Calculated properties

Task: estimate the PBE result for Ni14Ca5B10 (Fmmm, #69).
Answer: a 5.022 Å, lattice parameter b 8.836 Å and unit-cell edge length c 29.27 Å

Q: What does PBE give for RbCs2Cl3 (I4/mmm, #139)?
A: The C33 is 27.91 GPa and the C44 is 4.31 GPa.

Task: estimate the PBE result for LuFe3Al2 (P-62m).
Answer: formation energy per atom -0.28 eV per atom

Task: estimate the SevenNet-l3i5 (machine-learned potential) result for HfZn3MgO6 (R3m, #160) (remark: without LO-TO splitting).
Answer: maximum zone-center phonon frequency (no LO-TO splitting) 613 1/cm

Task: estimate the AM05+SOC result for NiPdSi (P3m1, #156) (+0.5% uniaxial strain along [1-100]).
Answer: N(E) within ~0.2 eV of EF 0.499 states/eV per atom

Q: What does r²SCAN+rVV10 give for Hf5ZrN6 (P2/m)?
A: The N(E) within ~0.4 eV of EF is 0.277 states/eV per atom.

Q: What does HSE06@PBE give for a 2D form of GaIn3Se4 (+4% biaxial strain in its plane)?
A: The electron affinity χ is 4.55 eV.

Q: What does PET-OMAD-S (machine-learned potential) give for PbSiAs2 (R3m) (remark: doubtful: it includes the strain energy of another functional's geometry)?
A: The formation energy per atom is 0.11 eV per atom.

Task: estimate the r2SCAN result for InAg (R-3m, #166).
Answer: N(E) within ~0.2 eV of EF 0.362 states/eV per atom

Q: What does r2SCAN give for Ti2HfBa3O9 (Pmm2, #25) (+1.6% biaxial strain in the (001) plane, other dimensions held)?
A: The electron band mass is 0.91 m_e.

Q: What does PBEsol give for fluorite-type NiSi2?
A: The N(E) within ~0.2 eV of EF is 0.298 states/eV per atom, the ⟨vF⟩ is 6.649 10⁵ m/s, the ħω_p (directional average) is 5.555 eV and the direction-averaged ρλ is 12.82 10⁻¹⁶ Ω m².
When it is measured, the plasma energy is 4.6 eV (Drude fit to optical constants).

Task: estimate the MS2 result for Al2ScAs3 (P-6m2, #187).
Answer: N(E) within ~0.2 eV of EF 0.197 states/eV per atom

Q: What does HSE06+D3(BJ) give for vacancy-ordered double perovskite SnCs2I6?
A: The calculated minimum vertical band gap is 0.741 eV.

Q: What does PBE give for a 2D form of As2Sb2Se3Te3 (remark: doubtful)?
A: The valence band maximum below the vacuum level is 5.15 eV.

Q: What does r²SCAN+rVV10 give for Be (P6_3/mmc, #194) (at 4 GPa)?
A: The mean atomic volume is 7.7 Å3/atom.
Experiment gives Be (P63/mmc) at ambient pressure a volume of 8.11 Å³/atom (diffraction).

Task: estimate the SevenNet-l3i5 (machine-learned potential) result for AgHF2 (R-3m).
Answer: min. optical phonon freq. at Γ (imag. as negative) 78.67 1/cm

Q: What does r2SCAN give for VTi2WSe8 (Cmm2, #35)?
A: The mean atomic volume is 22.3 Å3/atom.

Task: estimate the GFN1-xTB (tight binding) result for anti-CdI2-type Ti2O (+0.5% biaxial strain in the (0001) plane).
Answer: mean atomic volume 12.6 Å3/atom

Task: estimate the PBE result for tetragonal PbTiO3 (P4mm) (+1.6% uniaxial strain along [110], other dimensions held).
Answer: calculated minimum vertical band gap 2.221 eV

Task: estimate the rigid-ion Morse (force field) result for SnSiO4 (Pmn2_1, #31) (-2.4% biaxial strain in the (001) plane).
Answer: mean atomic volume 9.9 Å3/atom

Task: estimate the r2SCAN result for AlGa2P2As (P3m1, #156).
Answer: K0 84 GPa

Q: What does PBE+U give for Cr2Cd3O7 (Cmcm, #63)?
A: The formation energy per atom is -1.63 eV per atom.

Task: estimate the rSCAN result for Ru2NbTa (P4/mmm, #123) (+3% biaxial strain in the (100) plane).
Answer: N(E) within ~0.2 eV of EF 0.829 states/eV per atom

Q: What does LDA give for SnGaPbH (P3m1, #156)?
A: The ⟨vF⟩ is 6.005 10⁵ m/s.